Task: estimate the DFT (PBE) result for LuAgS2 (space group I4_1md).
Answer: calculated density 6.72 g/cm³, E_compound − E_competing phases 32 meV atom⁻¹ and cohesive energy 4.47 eV per atom

Task: estimate the r²SCAN+rVV10 result for Ir3KTe6 (space group R-3) (ISPIN = 1).
Answer: V/N 31.9 A^3/atom

When LaRbF4 (Pnma) is measured, the volume is 16.84 Å³/atom (295 K, diffraction).
Q: What does r²SCANh give for LaRbF4 (space group P4/mmm)?
A: The V/N is 18.2 A^3/atom.

Task: estimate the r²SCAN+rVV10 result for GdSb2 (space group Cmce).
Answer: V/N 27.9 A^3/atom

In the lab, CuBr (F-43m) shows a formation enthalpy of -24.9 kcal/mol (298 K).
Q: What does rev-vdW-DF2 give for CuBr (space group P6422)?
A: The E_f is -0.19 eV per atom.

Task: estimate the optB86b-vdW result for YOBr (space group P4/nmm).
Answer: interlayer sliding barrier 6.43 meV/Å² and sliding barrier ΔE_slide (larger value if there are two inequivalent gaps) 6.43 meV/Å²

Task: estimate the r²SCAN+U+rVV10 result for VSr2O3Br (space group Pmmn).
Answer: magnetic moment 0.00 Bohr magnetons per atom

Q: What does HSE06 hybrid DFT give for LaNaS4 (space group I422)?
A: The calculated VBM–CBM gap is 2.21 eV.

Q: What does HSE06 hybrid DFT give for vacancy-ordered double perovskite cesium hexabromohafnate?
A: The calculated VBM–CBM gap is 4.38 eV.

Task: estimate the r²SCAN+rVV10 result for Pd2CsBr5 (space group C2/c).
Answer: E_f -0.77 eV per atom

Q: What does r²SCAN+rVV10 give for AlCaRbF6 (space group F-43m)?
A: The magnetic moment is 0.00 Bohr magnetons per atom.

Measurements on BiS0.6Se0.4I (alloy, Pnma) find a formation enthalpy of -111.6 kJ/mol, or -0.3856 eV/atom (298 K, EMF of concentration cells).
Q: What does r²SCAN+D4 give for Bi5Se2S3I5 (space group Cm)?
A: The E_f is -0.47 eV per atom.